DFT results

Formula	Symmetry	System	Functional	Remark	Result	lab value
WSiC2	R3m	(11-20) facet, 9.3 Å thick layer	LDA	-	work function Φ 4.9 eV	-
NbV3As4Te4	C2	-	PET-OMat-S (machine-learned potential)	-	formation energy from the elements -0.4 eV per atom	-
In5Ga3Te8	I4/mmm	neutral In vacancy (site 2 of 2), 32-atom cell, from the pure elements	vdW-DF2	doubtful: it includes the strain energy of another functional's geometry	energy of formation 0.3 eV	-
CdSn7O8	Pmm2	neutral H in an interstitial position, 32 atoms per supercell	r²SCAN+rVV10	-	largest displacement magnitude among host-lattice atoms 0.095 Å	-
V	Im-3m	-	r²SCAN+D3(BJ)-ATM+SOC	-	DOS within ~0.4 eV of EF 1.568 states/eV per atom	-
Pd2In3	P-3m1	Fe-on-Pd substitution, 1/12 substitution	optB88-vdW	doubtful	DOS within ~0.4 eV of EF 0.388 states/eV per atom	-
Pd2ZnSi2	C2/m	-	PBEsol	-	bulk modulus 136 GPa	-
zinc-blende GaP	F-43m	-	HSE06	-	computed width of the largest electronic gap close to EF 2.279 eV; computed HOMO-LUMO gap 2.279 eV	band gap = 2.2 eV (surface-barrier photoresponse)
SrAgVTe3	P21/m	neutral V-on-Te antisite (next to 1 Ag and 2 V), 24-atom cell	HSE06	-	DOS within ~0.4 eV of EF 0.033 states/eV per atom; spin polarization near EF 79.64 %; total spin moment per cell 13 μB; max. atomic spin moment ms 2.794 μB	-
Cd5ZnSe6	P1	-	PBEsol	-	computed width of the largest electronic gap close to EF 0.577 eV; computed HOMO-LUMO gap 0.577 eV	-
La2Ni3IrGe4	Cmm2	In substituting for Ge (next to 2 Ir and 2 Ni), 1 in 12	r2SCAN	-	a 6.026 Å; lattice constant b 6.036 Å; c lattice constant 9.808 Å; ⟨dNN⟩ (dopant site, 4-fold coordination) 2.616 Å; relative change in volume per atom 1.285 %	-
Ba2AuAg3Sn4	C222	Cs-on-Ba substitution, 1/6 substitution	PBEsol	-	DOS within ~0.4 eV of EF 0.484 states/eV per atom	-